[r2SCAN] Mg2 N3 V1 (Pna2_1): volume = 12 Å³ per atom
[r2SCAN] Na2 O6 Te1 Zn2 (C222_1): volume = 12 Å³ per atom
[r2SCAN] Ag1 Ge1 Zr1 (P4/nmm): volume = 18 Å³ per atom
[r2SCAN+rVV10] F1 I1 O3 Pb1 (Pca2_1): volume = 16 Å³ per atom
[r2SCAN] Al2 Os1 Si6 W3 (P4/mmm): volume = 14 Å³ per atom
[PBEsol] Au1 Nb1 S2 (P6_3/mmc): volume = 18 Å³ per atom
[r2SCAN] Bi2 H1 Na5 (Amm2): volume = 31 Å³ per atom
[r2SCAN+rVV10] Cl6 Li1 P1 (R-3): volume = 21 Å³ per atom
[r2SCAN] B2 Mg2 Ru1 Tc1 (F222): volume = 13 Å³ per atom
[r2SCAN] Al1 B1 Be1 Ti2 (Pmma): volume = 12 Å³ per atom
[r2SCAN] Al1 As2 Ga1 (P-4m2): volume = 23 Å³ per atom
[r2SCAN] Pb2 Tl1 Yb2 (Cmmm): volume = 28 Å³ per atom
[r2SCAN+rVV10] H2 N1 Na1 (Ama2): volume = 9 Å³ per atom; vs experiment: H2 N1 Na1 (Fddd): volume 11.79 Å³/atom (diffraction)
[PBE] Fe2 La1 P2 (I4/mmm): volume = 16 Å³ per atom
[r2SCAN+rVV10] Br1 Ge1 I1 (F-43m): volume = 33 Å³ per atom
[r2SCAN+rVV10] In1 O6 Sb2 Sc1 (R3): volume = 16 Å³ per atom
[r2SCAN+rVV10] Cs2 K1 S10 Sc3 Zr2 (Cm): volume = 27 Å³ per atom
[r2SCAN] Be1 Pd1 Si3 (P3m1): volume = 17 Å³ per atom
[r2SCAN] Br5 F1 Mg3 (P31m): volume = 26 Å³ per atom
[HSE06] Bi1 Li1 Rb4 Se1 (R3m): volume = 46 Å³ per atom
[r2SCAN+rVV10] As2 Cd4 Cs1 I3 (C2): volume = 34 Å³ per atom
[r2SCAN+rVV10] H4 K2 Pd1 (I4/mmm): volume = 18 Å³ per atom
[r2SCAN+rVV10] ice XI (H2O): volume = 10 Å³ per atom; vs experiment: volume 10.72 Å³/atom (diffraction)
[r2SCAN] Ba1 O1 (P6_3/mmc): volume = 21 Å³ per atom